Calculated properties

| formula | space group | experiment | method | bulk elastic modulus [GPa] |
|---|---|---|---|---|
| AlCuTeSe | Cc | - | DFT-r2SCAN | 63 |
| LTO CuLa2O4 | - | bulk modulus = 150 GPa (orthorhombic, powder, energy-dispersive synchrotron X-ray diffraction) | r2SCAN+U | 134 |
| Mn13Ge2 | P-1 | - | DFT-r2SCAN | 80 |
| YSi3 | I4/mmm | - | r2SCAN+rVV10 | 95 |
| ScFeLi2Si4O12 | C2 | - | r2SCAN+U | 114 |
| CrV2Ti | Immm | - | DFT-r2SCAN | 105 |
| orthorhombic Sb2Se3 | Pnma | bulk modulus = 32.7 GPa (powder, pressure-volume equation of state) | r2SCAN+rVV10 | 26 |
| KAuSe | Cmcm | - | DFT-r2SCAN | 16 |